{"compound": "Au5Zn6Ga", "space_group": "Cmmm", "method": "r2SCAN meta-GGA", "Au 5d electron count per atom (filled states)": 9.8, "E_F-referenced center of mass of the occupied Au 5d partial DOS [eV]": -5.27, "Zn 3d electron count per atom (filled states)": 10, "E_F-referenced center of mass of the occupied Zn 3d partial DOS [eV]": -8.02, "Ga 4s electron count per atom (filled states)": 1.7, "E_F-referenced center of mass of the occupied Ga 4s partial DOS [eV]": -6.42}
{"compound": "Ba2Zn2Al intermetallic", "space_group": "C2/m, No. 12", "method": "r2SCAN meta-GGA", "average partial charge on barium by Bader partitioning [e]": 1.07, "average partial charge on zinc by Bader partitioning [e]": -1.03, "average partial charge on aluminum by Bader partitioning [e]": -0.09}
{"compound": "C18H24CuN6O6", "space_group": "P-1, No. 2", "method": "r2SCAN+rVV10", "hole effective mass along a direction 19° from [01−1] [m0]": 12, "hole mass 15° off the c-axis [m0]": 34}
{"compound": "CsCu2Cl3", "space_group": "Cmcm", "method": "r2SCAN+rVV10", "cell volume per atom [Å³/atom]": 25, "observed": "volume = 26.35 Å³/atom (diffraction)"}
{"compound": "KInAs2O7", "space_group": "P-1, No. 2", "method": "r2SCAN meta-GGA", "elastic modulus c11 [GPa]": 67.4, "elastic modulus c12 [GPa]": 23.4, "elastic modulus c13 [GPa]": 32.3, "elastic modulus c22 [GPa]": 82.9, "elastic modulus c23 [GPa]": 10.9, "elastic modulus c33 [GPa]": 68.2}
{"compound": "zirconium sulfide Zr2S3", "space_group": "P2_1/m, No. 11", "method": "r2SCAN meta-GGA", "DOS at the Fermi level [per eV per atom]": 0.19}
{"compound": "MgInGaTe4", "space_group": "I-4", "method": "r2SCAN+rVV10", "formation enthalpy [eV/atom]": -0.6}
{"compound": "Rb2KHfOF5", "space_group": "I4mm", "method": "r2SCAN meta-GGA", "O 2p electron count per atom (filled states)": 5.0, "occupied O 2p band center relative to the valence band maximum [eV]": -0.15, "F 2p electron count per atom (filled states)": 5.7, "occupied F 2p band center relative to the valence band maximum [eV]": -3.31}
{"compound": "Zn7Ga3 intermetallic", "space_group": "C2/m, No. 12", "method": "r2SCAN meta-GGA", "3d-projected local density of states at the Fermi level per eV per zinc atom": 0.008, "4s-projected local density of states at the Fermi level per eV per gallium atom": 0.058, "4p-projected local density of states at the Fermi level per eV per gallium atom": 0.33}
{"compound": "TlOsOCl4", "space_group": "C2/m", "method": "r2SCAN+rVV10", "O 2p electron count per atom (filled states)": 4.7, "occupied O 2p band center relative to the valence band maximum [eV]": -4.92, "Cl 3p electron count per atom (filled states)": 5.3, "occupied Cl 3p band center relative to the valence band maximum [eV]": -3.08}
{"compound": "C7H4N3OTl", "space_group": "P2_1/c, No. 14", "method": "r2SCAN+rVV10 shifted to the HSE06 gap", "long-wavelength index of refraction": 1.97, "high-frequency dielectric constant": 3.89, "RI at 589 nm": 2.10, "optical anisotropy Δn in the long-wavelength limit": 0.365, "Δn at 589 nm": 0.436, "reciprocal dispersive power": 8.4}
{"compound": "barium copper silicide BaCu2Si", "space_group": "Pmmn, No. 59", "method": "HSE06 hybrid DFT", "calculated E_g [eV]": 0.0}